{"compound": "trigonal ZnMg13Se14", "space_group": "P3m1", "system": "(10-19) surface plane", "method": "r2SCAN+rVV10", "remark": "may be polar", "surface energy [J m⁻²]": 0.58}
{"compound": "trigonal Nb2PbO6", "space_group": "P-3", "method": "DFT (r2SCAN)", "formation energy per atom [eV atom⁻¹]": -2.60}
{"compound": "tetragonal CdHgTl2Li2S4", "space_group": "P-4m2", "method": "DFT (r2SCAN)", "volumetric mass density [g cm⁻³]": 6.16, "ΔE vs. competing phases [meV/atom]": 59, "energy of cohesion [eV atom⁻¹]": 2.80}
{"compound": "monoclinic Ni4CuO8", "space_group": "Cm", "method": "r2SCAN+U", "volumetric mass density [g cm⁻³]": 5.72}
{"compound": "hexagonal VTaN2", "space_group": "P-6m2", "method": "r2SCAN, with independent particles", "film k at 365 nm": 2.22, "film n at 365 nm": 3.03}
{"compound": "trigonal V2Mg4O9", "space_group": "P-3c1", "method": "hybrid DFT (HSE06)", "HSE06 lattice thermal conductivity in the a direction at room temperature from the phonon BTE [W/m-K]": 4.70, "HSE06-BTE κl ∥ b at room temperature [W/m-K]": 4.70, "c-axis lattice thermal conductivity at room temperature from the Boltzmann transport equation with HSE06 [W/m-K]": 5.36, "phonon mean free path at 50% cumulative lattice thermal conductivity at room temperature (BTE, HSE06) [nm]": 23.7, "Tr(κL)/3 of the isotope-pure crystal at room temperature from the phonon Boltzmann equation with HSE06 [W/m-K]": 4.94, "proportion of heat-carrying phonon scattering due to 4-phonon interactions at room temperature (Peierls-Boltzmann equation, HSE06 hybrid functional) [%]": 11.1}
{"compound": "rhombohedral LiRb3Cl4", "space_group": "R-3c", "system": "element: Li", "method": "the Bethe-Salpeter equation for an X-ray absorption spectrum (on r2SCAN's bands)", "BSE absorption cross-section at the first Li K-edge peak [Mb]": 7.40}
{"compound": "BaCu3O4", "space_group": "Cmmm", "system": "temperature: 300", "method": "r2SCAN+U", "r2SCAN+U BTE 4ph share of heat-carrying phonon scattering at room temperature [%]": 8.1, "phonon mean free path at 50% cumulative lattice thermal conductivity at room temperature (BTE, r2SCAN+U) [nm]": 9.1}
{"compound": "rhombohedral HfScC2", "space_group": "R-3m", "system": "(10-14) surface plane", "method": "DFT (PBEsol)", "surface energy [J m⁻²]": 1.77}
{"compound": "triclinic Ga2Ba6N6H3F", "space_group": "P-1", "method": "SCAN", "volumetric mass density [g cm⁻³]": 5.39}
{"compound": "tetragonal Cd2CuTlSb2Se6", "space_group": "I-42m", "method": "DFT (r2SCAN)", "magnetization M [μ_B/atom]": 0.00}
{"compound": "tetragonal NbTi5Te2", "space_group": "P-4m2", "system": "(211) surface plane", "method": "r2SCAN+rVV10", "surface energy [J m⁻²]": 1.58}
{"compound": "hexagonal YSi2", "method": "r2SCAN, from the Fermi surface", "mean intraband plasma frequency [eV]": 7.12}
{"compound": "tetragonal Ga2ZnGeN4", "space_group": "I-42m", "system": "temperature: 300, grain: 2", "method": "hybrid DFT (HSE06)", "c-axis lattice thermal conductivity at room temperature from the Boltzmann transport equation with HSE06 [W/m-K]": 92.67}
{"compound": "Rh2Ir", "space_group": "Immm", "method": "DFT (r2SCAN)", "volumetric mass density [g cm⁻³]": 15.89, "ΔE vs. competing phases [meV/atom]": -2, "energy of cohesion [eV atom⁻¹]": 6.00, "N(EF) [per eV per atom]": 1.04}
{"compound": "tetragonal PtNiFe2", "space_group": "P4/mmm", "system": "(221) surface plane", "method": "DFT (r2SCAN)", "surface energy [J m⁻²]": 2.28}
{"compound": "hexagonal perovskite NiBaO3", "method": "r2SCAN+U", "volume [Å3/atom]": 13.2, "experimental value": "volume 13.20 Å³/atom (diffraction)"}
{"compound": "rhombohedral SnHfPb2O6", "space_group": "R3", "method": "r2SCAN+rVV10", "volume [Å3/atom]": 16.4}
{"compound": "trigonal IrNi3Tl2Te6", "space_group": "P-3m1", "method": "r2SCAN+rVV10", "magnetization M [μ_B/atom]": 0.00}
{"compound": "trigonal BiPtIrBa6", "space_group": "P312", "method": "r2SCAN+rVV10", "formation energy per atom [eV atom⁻¹]": -0.52}
{"compound": "tetragonal HgCu2SiS4", "space_group": "I-42m", "method": "hybrid DFT (HSE06)", "magnetization M [μ_B/atom]": 0.00}
{"compound": "tetragonal IrTiSbO6", "space_group": "P4_2nm", "method": "r2SCAN, quasi-harmonic to first order", "direction-averaged linear expansion coefficient αL(300 K) computed with the r2SCAN functional [ppm/°C]": 3.4, "mean αL (r²SCAN, 300–1000 K) [ppm/°C]": 4.7, "mode-averaged Grüneisen parameter at room temperature calculated with the r²SCAN functional": 0.85, "constant-volume thermal pressure coefficient at room temperature from the r2SCAN functional [MPa/K]": 2.32}
{"compound": "monoclinic Ti2MnO5", "space_group": "C2/c", "method": "hybrid DFT (HSE06)", "calculated smallest direct band-gap energy Eg,dir [eV]": 2.45}
{"compound": "hexagonal OsScGe", "space_group": "P-62m", "method": "DFT (r2SCAN)", "volume [Å3/atom]": 16.1}